First-principles data

With LDA, we obtain for In2Al4As4BiP in P3m1 (at 6 GPa) a near-Fermi-level density of states (DOS, window half-width ≈ 0.4 eV) of 0.143 states/eV per atom.

Calculations on MgPb4S3Se2 in Cm with SevenNet-0 (machine-learned potential) yield a cell volume per atom of 26.5 Å³ per atom.

Calculations on HCoS2 in Cmcm with PBEsol yield a heat of formation of -0.33 eV/atom.

With PET-OMat-S+D3(BJ) (machine-learned potential), we obtain for W2S3Te in Imm2 a lowest optical-branch frequency at the BZ center (negative for an imaginary mode) of 20.62 cm^-1.

With r2SCAN, we obtain for Au6GaSb in Pmm2 (remark: doubtful: it includes the strain energy of another functional's geometry) a heat of formation of 0.03 eV/atom.

With LDA, we obtain for PdK2F6 in Fm-3m an average electron effective mass of 1.53 m0.

With PBEsol, we obtain for HgCdMgTe3 in P3m1 a heat of formation of -0.44 eV/atom.

With r2SCAN+D3(BJ)-ATM, we obtain for CdAlInO4 in R3m a cell volume per atom of 12.1 Å³ per atom.

With PBEsol, we obtain for TiRh in P-6m2 a cell volume per atom of 14.7 Å³ per atom. Experimentally, TiRh (P4/mmm) has a volume of 14.95 Å³/atom (diffraction).

With PBEsol, we obtain for Ti3Co3GeSi2 in P-62m a net magnetic moment μ of 0.00 μ_B/atom.

Calculations on WSSe in P3m1 with PBE (remark: doubtful: it includes the strain energy of another functional's geometry) yield a heat of formation of -0.68 eV/atom.

With PET-OMat-S (machine-learned potential), we obtain for Al4MnHgSe8 in F-43m (remark: not the ground state) a heat of formation of -0.68 eV/atom.

Calculations on alpha-GeTe in R3m (ε_biax = -1.5% in the (0001) plane) with WC yield a theoretical smallest direct gap of 0.538 eV.

With LDA, we obtain for Ti3Co3Ge2Si in P-6 (remark: doubtful: it includes the strain energy of another functional's geometry) a heat of formation of -0.73 eV/atom.

With HSEsol, we obtain for TiHfS4 in P-3m1 a theoretical smallest direct gap of 1.091 eV.

Calculations on SnZrS4 in P-4m2 (at 4 GPa) with PBE (remark: doubtful) yield a near-Fermi-level density of states (DOS, window half-width ≈ 0.2 eV) of 0.093 states/eV per atom.

Calculations on Rb2FBr in P4/mbm with r2SCAN yield a cell volume per atom of 30.5 Å³ per atom.

Calculations on YSc2InN4 in Pmmm (+1% biaxial strain in the (100) plane) with PBEsol yield a longest N–neighbour distance in the first coordination sphere of 2.359 Å and a strain perpendicular to the (100) plane of -0.493 %.

With PET-OMAD-S (machine-learned potential), we obtain for α-Li3Sb a cell volume per atom of 19.2 Å³ per atom. When it is measured, the volume is 19.88 Å³/atom (diffraction).

Calculations on 2H-GaAs with r2SCAN yield a theoretical energy gap of 0.96 eV. As measured, GaAs (sphalerite, F-43m) has a band gap of 1.43 eV (at Γ).

Calculations on SnMg2GeO6 in R3 (under uniaxial strain of +2% in the [11-20] direction) with PBE yield an average electron effective mass of 0.30 m0.

Calculations on cubic TiBaO3 in Pm-3m with PBE yield a D_calc of 5.929 g/cc, an average nearest-neighbour interatomic distance of 2.180 Å, a lattice parameter a of 4.027 Å and an average nearest-neighbor distance at the 12-coordinate Ba site of 2.848 Å. As measured, TiBaO3 (Pm-3m) has a density of 6.02 g/cm³ (cubic) and a = 3.98 Å (perovskite (E2_1), indexed as cubic perovskite type).

Calculations on TiZr2HfO8 in Pm (under uniaxial strain of +0.5% in the [001] direction) with PBEsol yield a cell volume per atom of 19.8 Å³ per atom.

With GFN1-xTB (tight binding), we obtain for Ga4InP3As2 in R3m (ε_biax = +1% in the (10-10) plane) a strain energy of 1.812 meV per atom and a ⟨σ∥⟩ (tension positive) of 1.228 GPa.